First-principles data

crystal  space group  case  method  remark  result  observed
ZrSnGe2O8  #44  -  DFT-PBEsol  -  ΔE_f -2.09 eV atom⁻¹  -
LiHS  #40  -  optPBE-vdW  -  ΔE_f -0.88 eV atom⁻¹  LiHS (phase not stated): formation enthalpy -60.1 kcal/mol (298 K)
Ba3Lu4O9  #155  +2% biaxial strain in the (0001) plane  DFT-PBEsol  doubtful: two programs disagree under PBEsol  total energy per atom referenced to zero strain 10.15 meV per atom  -
ordered In0.5Al0.5P0.5As0.5  #156  +3% shear strain between [1-100] and [0001]  r2SCAN+D4  -  mean high-frequency relative permittivity 8.908; long-wavelength index of refraction (isotropic average) 2.985  -
ordered BCl1.5I1.5  #174  at 1 GPa  DD-PBE0  -  calculated E_g (direct) 4.929 eV  -
LiRu  P-6m2  -  DFT-HSE06  -  electronic density of states near the Fermi level (within about 0.2 eV) 0.641 states/eV per atom; mean Fermi speed 6.853 10⁵ m/s  -
ordered K0.4Li0.6I  #12  -  DFT-r2SCAN  -  electron effective mass 0.32 m₀  -
3R-WS2  -  +1.5% biaxial strain in the (0001) plane  PET-OMat-S+D3(BJ) (machine-learned potential)  -  V/N 18.0 Å³/atom  unstrained WS2 (R3m): volume 17.74 Å³/atom (diffraction)
ZrS3  #11  -2.4% biaxial strain in the (001) plane  DFT (LDA)  -  calculated band gap 0.60 eV  unstrained ZrS3 (ZrSe3 type, P21/m): optical gap 2.08 eV (single crystal, indirect exciton gap, E perpendicular to b, optical absorption)
TiIrGe  #187  -0.75% uniaxial strain along [0001]  r2SCAN+SOC  -  electronic density of states near the Fermi level (within about 0.2 eV) 0.619 states/eV per atom; mean Fermi speed 4.440 10⁵ m/s; total energy per atom referenced to zero strain 0.855 meV per atom; σ_uniaxial (tensile > 0) -2.546 GPa  -
Ti3GeO8  Pmmm  -  DSH  -  calculated band gap 3.83 eV  -
Cs3K2AgSb2  #166  -4.5% biaxial strain in the (0001) plane, other dimensions held  DFT-PBEsol  without LO-TO splitting  highest optical phonon frequency at Γ 185 cm-1  -
Pb3SrTa2O9  #176  -  DFT (LDA)  doubtful: it includes the strain energy of another functional's geometry  ΔE_f -2.46 eV atom⁻¹  -
ordered Cs0.25Rb0.25Li0.5I  #44  -1% biaxial strain in the (100) plane  MACE-MPA-0 (machine-learned potential)  -  total energy per atom referenced to zero strain 0.519 meV per atom; average in-plane normal stress (+ tensile, − compressive) -0.197 GPa  -
MgNiZn  #74  -  DFT-PBEsol  -  polycrystalline longitudinal sound velocity 5.561 km/s; transverse wave speed c_T in a polycrystalline solid 3.071 km/s; Debye characteristic temperature from elastic data 422.4 K  -
Sr2PbGeO4  #25  -  TASK  -  calculated band gap 1.81 eV  -
PdAuNiSn2  #156  -  MS1  -  V/N 18.0 Å³/atom  -
NbW2VC4  #35  -  HSE12s+SOC  -  electronic density of states near the Fermi level (within about 0.2 eV) 0.467 states/eV per atom  -
SrH2  Fm-3m  -  PET-OMAD-S (machine-learned potential)  -  modulus of rigidity (Hill average) 22.43 GPa; Hill Young's modulus E_H 55.84 GPa; c11 64.06 GPa; c12 22.68 GPa; c44 23.67 GPa; highest zone-center phonon frequency of the computed cell 973.7 cm-1  -
YGa2Ge2  #164  on the lattice of YAl2Ge2  DFT (LDA)  -  electronic density of states near the Fermi level (within about 0.2 eV) 0.359 states/eV per atom  -
LaAgSn  #186  -  DFT-PBEsol  without LO-TO splitting  highest optical phonon frequency at Γ 158 cm-1  -
ordered In0.5Sc0.5BN2  #121  on the lattice of InGaB2N4  DFT-r2SCAN  without LO-TO splitting  highest optical phonon frequency at Γ 906 cm-1  -
ZrVGe  #129  -  DFT-r2SCAN  -  V/N 16.8 Å³/atom  -
Ca4Fe  #221  -  DFT (LDA)  doubtful: it includes the strain energy of another functional's geometry  ΔE_f 0.37 eV atom⁻¹  -